{"formula": "Mo5 Ta1", "sg": "#164", "xc": "r2SCAN", "density of states within about 0.2 eV of the Fermi energy [states/eV per atom]": 0.502}
{"formula": "Cd3ZnSe2Te2", "sg": "Amm2", "case": "neutral Zn vacancy, 32-atom cell, from the pure elements", "xc": "PET-OMat-S+D3(BJ) (machine-learned potential)", "ΔEf [eV]": 2.1}
{"formula": "Au1 O2 Rh1", "sg": "#194", "xc": "PBEsol", "frequency of the lowest Γ-point optical mode (negative values denote imaginary frequencies) [1/cm]": 46.47}
{"formula": "Co2 Fe3 Ni1 Pt4", "sg": "#25", "case": "(110) face, 6.4 Å thick", "xc": "HSE12s", "computed Eg [eV]": 0.0}
{"formula": "Al1 As5 B1 Ga3", "sg": "#8", "xc": "HSE06", "computed Eg [eV]": 1.3}
{"formula": "Pd8Al", "case": "(001) film, about 8 Å thick, with Ga for the outermost Al", "xc": "HSE06", "electron work function [eV]": 5.0}
{"formula": "Ge3Si5", "sg": "P-4m2", "case": "neutral H interstitial, 32-atom cell, Ge-rich", "xc": "HSE06", "remark": "doubtful: it includes the strain energy of another functional's geometry", "ΔEf [eV]": 1.9}
{"formula": "Cu2 Ni1 Zn3", "sg": "#164", "case": "(10-10) face, 3.5 Å thick", "xc": "r2SCAN", "surface energy σ [J m⁻²]": 1.5}
{"formula": "Mg3CdTe4", "sg": "P-4m2", "case": "Se substituting for Te (next to 2 Cd and 2 Mg), 1 in 16", "measured": "Mg3CdTe4 (alloy, F-43m): band gap = 2.8 eV (film)", "xc": "HSE06", "computed largest Eg near the Fermi energy [eV]": 2.637, "computed gap between the highest occupied and lowest unoccupied levels [eV]": 2.637}
{"formula": "Al2 Mg1 S3 Se1", "sg": "#8", "xc": "PBEsol", "mean high-frequency relative permittivity": 4.956, "directionally averaged long-wavelength refractive index": 2.226}
{"formula": "LiC2HO2", "sg": "#2", "case": "(010) face, 9.4 Å thick", "xc": "LDA", "E_vac − E_VBM [eV]": 6.6}
{"formula": "Cl4 Mo1 O1 Tl1", "case": "N-on-O substitution (NO) in a sheet, 1-in-4 replacement", "xc": "HSE03", "E_vac − E_VBM [eV]": 7.2}